Calculated properties

Sr$_{6}$WO$_{6}$F$_{6}$ (R-3)
functional: derived from HSE06, and from the study of self-trapping (r2SCAN+rVV10, with the carrier's self-interaction removed), with any spin-orbit correction
calculated separation of the self-trapped hole level from the CBM (any SOC correction included in the gap): 2.32 eV

Y$_{2}$NiHfO$_{6}$ (P2$_{1}$/c), (112) facet
functional: r2SCAN+U
E$_{vac}$ − E$_{VBM}$: 5.95 eV

gallium phosphate (P2$_{1}$/c), start: r²SCAN, carriers: electrons
functional: G0W0 from r2SCAN, with spin-orbit coupling where it matters, averaged at 300 K, over all directions
average electron effective mass (G0W0): 0.53 m₀

Li$_{2}$Ni$_{2}$Mo$_{3}$O$_{12}$ (P-1)
functional: r2SCAN+U
heat of formation: -1.92 eV/atom

barium hexafluoroiridate(IV) (R-3)
functional: r²SCAN
shear modulus: 25 GPa
Young modulus: 63 GPa

parawollastonite (calcium metasilicate)
functional: r²SCAN
shear modulus: 51 GPa
Young modulus: 131 GPa

Ni$_{4}$CoTe$_{8}$ (P-3m1)
functional: r²SCAN
shear modulus: 31 GPa
Young modulus: 80 GPa

CsZr$_{2}$N$_{3}$ (P-6m2)
functional: r²SCAN
volume: 15.8 Å^3/atom

MnGa2Se4 (I-4)
functional: r2SCAN+rVV10
K$_{0}$: 42 GPa
measured: bulk modulus 44 GPa (low-pressure tetragonal phase, high-pressure X-ray diffraction)

Ca$_{8}$Cr$_{7}$VO$_{32}$ (I222), (120) facet, on: anion
functional: r2SCAN+U
H adsorption energy at an anion site: -2.87 eV

HoIrIn (P-62m)
functional: r²SCAN
shear modulus: 39 GPa
Young modulus: 105 GPa

Y8ThC2N4F6 (Cm)
functional: r²SCAN
surface energy weighted by Wulff facet area fractions: 0.57 J m⁻²
relative area of the most exposed facet family in the Wulff construction: 61 %
flatness of the Wulff polyhedron: 3.84
elongation of the equilibrium morphology: 1.08
energy of formation of a 5 nm nanocrystal: -2.460 eV/atom

MoHgB (Imma)
functional: r²SCAN
density: 11.78 g/cm3
cohesive energy (E$_{coh}$): 4.16 eV/atom
N(E$_{F}$): 0.38 per eV per atom

ilmenite nickel(II) titanate, (0001) facet, slab: large
functional: the study of adsorption in HSE06 (starting from r2SCAN's structures)
OH adsorption energy (HSE06): 1.39 eV

Ti2Al5Si (P-4m2)
functional: r²SCAN
shear modulus: 105 GPa
Young modulus: 245 GPa

Sr$_{23}$SnSi$_{8}$O$_{40}$ (P4)
functional: r²SCAN
volume: 14.5 Å^3/atom